| Crystal | Space group | Case | Theory | Remark | Result | expt. |
|---|---|---|---|---|---|---|
| Mn4Al3 | I4/mmm | - | GGA-PBEsol | - | calculated density 6.089 g/cm³; mean nearest-neighbor separation 2.419 Å; a-axis length 2.814 Å; c lattice constant 20.71 Å; ⟨d⟩ from the Mn site to its 14 NNs 2.616 Å | - |
| CsMg4SbAs2 | P4/mmm | -1% biaxial strain in the (100) plane | PET-OMat-S (machine-learned potential) | - | V/N 29.1 A^3/atom | - |
| Cu4BeZnGe2Se6Te2 | Pm | +1.6% biaxial strain in the (001) plane | r²SCAN | - | strain energy Es 4.338 meV/atom; mean in-plane stress σ∥ (positive = tensile) 1.985 GPa | - |
| NbRh2Al5 | Cm | - | HSE | - | density of electronic states g(E) within roughly 0.2 eV on either side of the Fermi level 0.235 states/eV per atom | - |
| FeB-type zirconium monogermanide | - | - | SOGGA | - | density of electronic states g(E) within roughly 0.2 eV on either side of the Fermi level 0.233 states/eV per atom | - |
| Fe4CoMn3B4 | Amm2 | - | r²SCAN | - | V/N 9.4 A^3/atom | - |
| Ti3VN4 | Cmmm | -2.25% biaxial strain in the (001) plane | r²SCAN | - | longest Ti–X distance (X = first-shell neighbor) 2.099 Å; out-of-plane strain normal to (001) 1.445 % | - |
| PtNi3O6 | R3 | - | r²SCAN | not the ground state | E_f -0.96 eV/atom | - |
| Ti3Mo5 | Im-3m | - | r2SCAN+rVV10 | - | density of electronic states g(E) within roughly 0.2 eV on either side of the Fermi level 1.291 states/eV per atom | - |
| GeGa4STe6 | P-3m1 | - | OFR2 | doubtful: it includes the strain energy of another functional's geometry | E_f -0.19 eV/atom | - |
| C6H8P2 | P21/c | - | DD-r2SCANH | - | calculated electronic band gap 2.84 eV | - |
| V2B | I4/mcm | - | GGA-PBEsol | - | E_f -0.59 eV/atom | - |
| PbSi4O9 | C2 | - | GGA-PBEsol | - | Hill-averaged shear modulus GH 72.56 GPa; modulus of elasticity (Hill average) 186.0 GPa; VRH Poisson's ratio 0.282; vL (polycrystal) 6.956 km/s; polycrystalline transverse sound velocity 3.833 km/s | - |
| CsMoBr6 | R-3m | - | HSE | - | calculated electronic band gap 1.26 eV | - |
| RbLi2BrCl2 | Immm | +0.8% uniaxial strain along [010] | HSE | - | V/N 24.9 A^3/atom | - |
| AgSbS16F6 | C2/c | at 0.5 GPa | rVV10 | doubtful: two programs disagree under rVV10 | me* 2.80 m₀ | - |
| Ga2Si2O7 | C2/m | -3.6% uniaxial strain along [001], other dimensions held | GLLB-SC | doubtful: the differences between the cells may be largely numerical noise or rounding | me* 0.44 m₀ | - |
| CaBi2O6 | P-31m | +0.5% biaxial strain in the (10-10) plane | HSE | - | calculated lowest direct bandgap 3.018 eV; hole effective mass (harmonic mean over directions) 3.910 m₀; strain energy Es 0.193 meV/atom; mean in-plane stress σ∥ (positive = tensile) 0.694 GPa | - |
| PdTi7Ge4 | P-3m1 | - | GGA-PBEsol | - | density of electronic states g(E) within roughly 0.4 eV on either side of the Fermi level 0.791 states/eV per atom | - |
| Cs4MgCdSn2 | Cm | - | PET-OMAD-S (machine-learned potential) | - | polycrystalline transverse sound velocity 1.081 km/s; θD from the mean sound velocity 101.8 K | - |
| Ca4ZnCu5Sn2 | Amm2 | - | PET-OMAD-S (machine-learned potential) | - | Hill-averaged shear modulus GH 33.39 GPa; modulus of elasticity (Hill average) 85.42 GPa; VRH Poisson's ratio 0.279; vL (polycrystal) 4.359 km/s; polycrystalline transverse sound velocity 2.413 km/s; θD from the mean sound velocity 300.8 K | - |
| MgHg4Se2Te3 | C2/m | - | SevenNet-0 (machine-learned potential) | - | minimum optical phonon frequency ω_min at the Γ point (imaginary modes negative) -44.15 cm^-1 | - |
| CaTaN2 | I41/amd | - | HSE | - | E_f -1.05 eV/atom | CaTaN2 (R-3m): formation enthalpy = -643.7 kJ/mol, or -1.668 eV/atom (powder, high-temperature oxide melt drop solution calorimetry) |
| K7Ag5Sb4O16 | P2 | - | GGA-PBEsol | doubtful | hole effective mass (harmonic mean over directions) 2.094 m₀ | - |